Computed values

In experiments on unstrained MoAs2 (C2), the volume is 16.77 Å³/atom (diffraction).
Q: What does PET-MAD-S 1.6 (machine-learned potential) give for MoAs2 (space group C2/m) (+2% biaxial strain in the (010) plane)?
A: The average volume per atom is 17.6 Å3/atom.

Task: estimate the N12 result for In$_2$ZnN (space group Cmcm) (+3% strain applied along the [100] axis).
Answer: D(E) averaged from about 0.2 eV below to about 0.2 eV above E$_F$ 0.229 states/eV per atom